Computed values

Nb$_2$OS$_2$ (I4/mmm) was studied in r2SCAN+rVV10, where its cell volume per atom equals 18.0 Å³/atom.
Within r2SCAN meta-GGA, La4FeCo2NiSi4 (P-42m) is found to have a cell volume per atom of 20.2 Å³/atom.
W$_2$SrO$_6$ (Pnma) was studied in r2SCAN meta-GGA, where its cell volume per atom equals 13.1 Å³/atom.
ZrCu$_2$GeO$_6$ (P$\bar{1}$) was studied in r2SCAN meta-GGA, where its cell volume per atom equals 10.7 Å³/atom.
Within r2SCAN meta-GGA, RuInO$_4$ (Cmmm) is found to have a cell volume per atom of 11.9 Å³/atom.
VO2F (P31) was studied in r2SCAN meta-GGA, where its cell volume per atom equals 12.0 Å³/atom.
La2NiInO6 (P21/c) was studied in r2SCAN meta-GGA, where its cell volume per atom equals 12.9 Å³/atom.
Mn$_5$CP$_2$ (Pbam) (without spin polarization) was studied in r2SCAN+rVV10, where its cell volume per atom equals 9.9 Å³/atom.
AgSbTe (P2$_1$/m) was studied in r2SCAN+rVV10, where its cell volume per atom equals 29.3 Å³/atom.
Within r2SCAN meta-GGA, MoTiNiO$_6$ (Pbcn) is found to have a cell volume per atom of 10.4 Å³/atom.
Within r2SCAN+rVV10, WAlO$_5$ (P$\bar{3}$) is found to have a cell volume per atom of 11.2 Å³/atom.
Ni$_2$La$_2$Se$_5$ (Cmc2$_1$) was studied in r2SCAN+rVV10, where its cell volume per atom equals 22.3 Å³/atom.
NbSbSe$_4$ (P2/c) was studied in r2SCAN+rVV10, where its cell volume per atom equals 25.7 Å³/atom.
Within r2SCAN meta-GGA, Tl7InO12 (R-3) is found to have a cell volume per atom of 14.7 Å³/atom.
Experimentally, Fe2Ti (P63/mmc) has a volume of 12.89 Å³/atom (diffraction). Within r2SCAN meta-GGA, Fe$_2$Ti (I4/mmm) is found to have a cell volume per atom of 13.2 Å³/atom.
Within r2SCAN+rVV10, CoCu$_2$Se$_3$ (C2) is found to have a cell volume per atom of 17.5 Å³/atom.
MoZr$_3$N$_6$ (C2/m) was studied in r2SCAN meta-GGA, where its cell volume per atom equals 13.2 Å³/atom.
Cu$_3$GeSi$_2$O$_9$ (Pmma) was studied in r2SCAN+U, where its cell volume per atom equals 11.7 Å³/atom.
Within r2SCAN+rVV10, Pd$_5$Te$_4$ (P2) is found to have a cell volume per atom of 21.7 Å³/atom.
In experiments on InBi (P4/nmm), the volume is 29.88 Å³/atom (diffraction). Within r2SCAN meta-GGA, InBi (P42/mnm) is found to have a cell volume per atom of 40.8 Å³/atom.
Sn$_2$W$_3$ (P$\bar{3}$m1) (without spin polarization) was studied in r2SCAN meta-GGA, where its cell volume per atom equals 22.9 Å³/atom.
Within r2SCAN+rVV10, Ni$_3$CoScAs$_4$ (Pm) is found to have a cell volume per atom of 14.6 Å³/atom.
Within r2SCAN+U, Ti$_{14}$MgO$_{25}$ (P1) is found to have a cell volume per atom of 11.8 Å³/atom.
Ti$_2$N$_2$S (P6$_3$/mmc) was studied in r2SCAN meta-GGA, where its cell volume per atom equals 12.0 Å³/atom.
TiHf$_2$N$_4$ (Pnma) was studied in r2SCAN meta-GGA, where its cell volume per atom equals 12.3 Å³/atom.
Cr2SiO6 (P42/mnm) was studied in HSE06 hybrid DFT, where its cell volume per atom equals 8.7 Å³/atom.
Ag4RuO5 (P-1) was studied in r2SCAN meta-GGA, where its cell volume per atom equals 13.5 Å³/atom.
Within r2SCAN meta-GGA, Hf$_3$O$_5$ (P$\bar{1}$) is found to have a cell volume per atom of 12.3 Å³/atom.
AlHfMg (Cmcm) was studied in r2SCAN meta-GGA, where its cell volume per atom equals 20.1 Å³/atom.
In experiments on GdCrO4 (I41/amd), the volume is 13.66 Å³/atom (diffraction). GdCrO4 (I41/amd) was studied in r2SCAN+U, where its cell volume per atom equals 13.6 Å³/atom.
GaVSi$_2$ (C2) was studied in r2SCAN meta-GGA, where its cell volume per atom equals 14.4 Å³/atom.
GaHf2O4 (P-1) was studied in r2SCAN meta-GGA, where its cell volume per atom equals 12.8 Å³/atom.